Simulation summary

With HSEsol, we obtain for Al3B2P3As2 in R3m a calculated electronic band gap of 0.97 eV. Calculations on TaWMo2C4 in P3m1, #156 with DFT-HSE06 yield a DOS near EF (about ±0.2 eV) of 0.255 states/eV per atom. Calculations on IrNi in Pm-3m, #221 with MACE-MPA-0 (machine-learned potential) yield a C11 of 258.0 GPa, a C12 of 308.0 GPa and a C44 of 173.2 GPa. Calculations on CaPdH2 in R-3m, #166 with DFT-HSE06 yield a calculated electronic band gap of 1.10 eV. In experiments on unstrained MnAl (τ, P4/mmm), the ordered moment is 1.94 μB (for Mn). Calculations on τ-manganese aluminum in P4/mmm, #123 (uniaxial ε_[100] = +1%, ε⊥ = 0) with BEEF-vdW yield a DOS near EF (about ±0.2 eV) of 0.551 states/eV per atom, a mean Fermi velocity ⟨vF⟩ of 4.574 10⁵ m/s, a spin polarisation near the Fermi level of -41.68 %, a largest local magnetic moment (spin contribution) of 2.401 μ_B, a strain energy of 1.084 meV/atom and an axial stress under uniaxial loading (tensile positive) of 2.774 GPa. In experiments on LiIO3 (P63) at ambient pressure, the volume is 13.44 Å³/atom (diffraction). Calculations on alpha-lithium iodate (under 10 GPa) with DFT (LDA) yield a V/N of 10.5 Å^3/atom. With BLYP, we obtain for InScMo2O8 in P-3m1, #164 a V/N of 19.6 Å^3/atom. With HSE06+D3(BJ), we obtain for Sn3S5Se in P31m, #157 (biaxially strained by -1.5% in the (0001) plane) (remark: without LO-TO splitting) a highest optical phonon frequency at Γ of 357 cm⁻¹. In the lab, unstrained Pd3Sn (Pm-3m) shows a volume of 15.61 Å³/atom (diffraction). Calculations on Cu3Au-type Pd3Sn (biaxially strained by +1.2% in the (001) plane) with vdW-DF2 yield a V/N of 18.5 Å^3/atom. Calculations on AsPO4 in Cmcm, #63 with r²SCAN+D3(BJ) yield a wavenumber of the lowest-lying optical phonon at the Brillouin zone centre (negative if imaginary) of -103.8 cm⁻¹, a direction-averaged optical dielectric constant of 3.463 and a long-wavelength index of refraction (isotropic average) of 1.861. With DFT-HSE06, we obtain for Zr2TaNbGe2 in Immm, #71 (biaxially strained by -1.5% in the (001) plane) a calculated electronic band gap of 0.00 eV. Calculations on CdZnSi2As4 in I-4, #82 with DFT-r2SCAN yield a mh* (harmonic average over directions) of 0.202 m_e. With DFT-r2SCAN, we obtain for Ba2SrWO6 in C2/m, #12 a maximum zone-centre phonon frequency ω_max of the modelled cell of 812.5 cm⁻¹. Calculations on SrCaZr2N4 in P4mm with DFT-HSE06 yield a wavenumber of the lowest-lying optical phonon at the Brillouin zone centre (negative if imaginary) of -75.15 cm⁻¹. With DFT-PBEsol, we obtain for Al4P3Sb in Amm2 (+1% uniaxial strain along [100]) a strain energy of 0.739 meV/atom and an axial stress under uniaxial loading (tensile positive) of 1.063 GPa. Calculations on W2Cr3Fe in Amm2 with MS1 yield a V/N of 12.8 Å^3/atom.